Calculated properties

Q: What does DFT-r2SCAN give for NaCdNi₂F₇ (Imma)?
A: The highest spin magnetic moment among all atomic sites is 1.760 μB.

Q: What does DFT-PBE give for PbRe₂O₆ (R3̄m) (uniaxially strained by +2.4% along [0001], zero transverse strain)?
A: The average nearest-neighbour interatomic distance is 2.006 angstrom, the minimum distance from Re to its nearest neighbors is 1.885 angstrom and the maximum distance from Re to its first-shell neighbors is 2.073 angstrom.

Q: What does DFT-PBEsol give for ordered Hf₀.₅Ti₀.₅C (P6̄m2)?
A: The density of states within about 0.2 eV of the Fermi energy is 0.129 states/eV per atom.

Q: What does MACE-MPA-0 (machine-learned potential) give for CaMg₄Ta (P6̄m2)?
A: The elastic stiffness c44 is 3.73 GPa.

Task: estimate the DFT-PBEsol result for NaAgCl2 (P3m1).
Answer: harmonic average of the effective mass of holes over crystal directions 1.309 m₀

Task: estimate the r2SCAN+rVV10 result for In₂Al₄N₃Sb₃ (P3m1).
Answer: V/N 18.6 A^3/atom

Q: What does rev-vdW-DF2 give for TaSnTe4 (P2/m)?
A: The E_form is -0.26 eV/atom.

When unstrained ZrO2 (P21/c) is measured, the band gap is 5.5 eV.
Q: What does HSE06@PBE give for monoclinic zirconium dioxide (+2% equibiaxial strain in (001))?
A: The calculated electronic band gap is 5.52 eV.

Q: What does DFT (LDA) give for Ge3S2Se (P-3m1)?
A: The E_form is -0.38 eV/atom.

Q: What does DFT-PBEsol give for GaAl2Sb2As (P3m1)?
A: The V/N is 27.1 A^3/atom.

Task: estimate the DFT-PBE result for HgCd₇S₆Se₂ (Cm).
Answer: V/N 27.0 A^3/atom

Q: What does DFT (LDA) give for Hf₂ZrTiO₈ (Cmmm) (-1.2% equibiaxial strain in (010))?
A: The calculated minimum vertical band gap is 2.589 eV.

Q: What does DFT-PBEsol give for YLuTa2O8 (P2)?
A: The E_form is -3.39 eV/atom.

Task: estimate the PW91+SOC result for rutile-type tungsten dioxide.
Answer: calculated electronic band gap 0.00 eV

Task: estimate the DFT-PBE result for Pb₂HfTiO₆ (I4/m) ((001)-plane biaxial strain: -2.25%, cell clamped out of plane).
Answer: strain energy Es 16.81 meV atom⁻¹ and average in-plane normal stress (+ tensile, − compressive) -9.129 GPa

Experimentally, unstrained RhGe (Pnma) has a volume of 15.01 Å³/atom (diffraction).
Task: estimate the DFT-PBEsol result for MnP-type rhodium germanide (+2.4% strain applied along the [100] axis).
Answer: V/N 14.9 A^3/atom

Q: What does DFT-r2SCAN give for LiAg₂Tl (I4/mmm) (remark: doubtful: it includes the strain energy of another functional's geometry)?
A: The E_form is -0.09 eV/atom.

Task: estimate the rigid-ion Morse (force field) result for ordered Ge₀.₂₅Si₀.₇₅O₂ (C2/m) ((001)-plane biaxial strain: -2.4%, cell clamped out of plane).
Answer: lowest ω_opt(Γ) (< 0 if imaginary) 241.8 cm⁻¹

Q: What does DFT-PBEsol give for Y₂ScAlO₆ (P4/mmm) (fixed La₂ScAlO₆ cell) (remark: doubtful)?
A: The harmonic average of the effective mass of holes over crystal directions is 1.044 m₀.

Task: estimate the DFT (LDA) result for SrCaRu₂O₆ (I4̄2m).
Answer: E_form -2.21 eV/atom

Task: estimate the DFT-PBE result for SbAlNP (R3m).
Answer: V/N 18.8 A^3/atom

Task: estimate the PW91 result for Sn₂PbSi₂ (R3m).
Answer: V/N 31.3 A^3/atom

Task: estimate the rSCAN result for magnesium metasilicate (R3c).
Answer: harmonic average of the effective mass of holes over crystal directions 1.782 m₀

Task: estimate the DFT-PBEsol result for In₂Al₃As₄Sb (Cm) (fixed Ga₂Al₃As₄Sb cell).
Answer: harmonic average of the effective mass of holes over crystal directions 0.180 m₀